When HfSi₅N₈ (Pm) is calculated with GFN1-xTB (tight binding), the shear sound speed (polycrystalline) is 3.584 km s⁻¹ and the Debye temperature derived from elastic moduli is 523.6 K. When ordered Sc₀.₇₅In₀.₂₅N (Pm-3m) is calculated with GGA-PBE, the GH is 130.4 GPa, the VRH-averaged elastic modulus E is 318.0 GPa, the C11 is 334.3 GPa, the C12 is 115.8 GPa and the C44 is 146.8 GPa. When Pb2BiTaO6 (P4/mmm) is calculated with SCAN, the near-Fermi-level density of states (DOS, window half-width ≈ 0.2 eV) is 0.206 states/eV per atom. We ran PET-OMat-S (machine-learned potential) on CoPtPd₂Si₄ (Pm) (ε_[010] = +2%, uniaxial) and found that its V/N is 14.3 Å3/atom. When Fe₅Co₃PtNi (Amm2) (+2% (001) biaxial strain) is calculated with GGA-PBEsol, the maximum distance from Fe to its first-shell neighbors is 2.631 Å and the out-of-plane strain ε⊥ for the (001) orientation is -3.231 %. We ran WC on LaZn₂AlAs (P4/nmm) and found that its computed band-gap energy is 0.00 eV. When W₃AlC₂ (P6₃/mmc) (ε_[0001] = -1.6%, uniaxial) is calculated with GGA-PBEsol, the V/N is 12.2 Å3/atom. When 3R-TaS2 (R3m) is calculated with PBE+D3(BJ), the lattice parameter a is 3.300 Å, the c is 17.87 Å, the crystallographic density Dx is 7.245 g/cc and the avg. NN distance rNN is 2.466 Å. As measured, it has a = 3.32, c = 17.94 Å (3-layer polytype, powder X-ray diffraction). As measured, TaS2 (2s, P63/mmc) has a density of 6.93 g/cm³ (x-ray).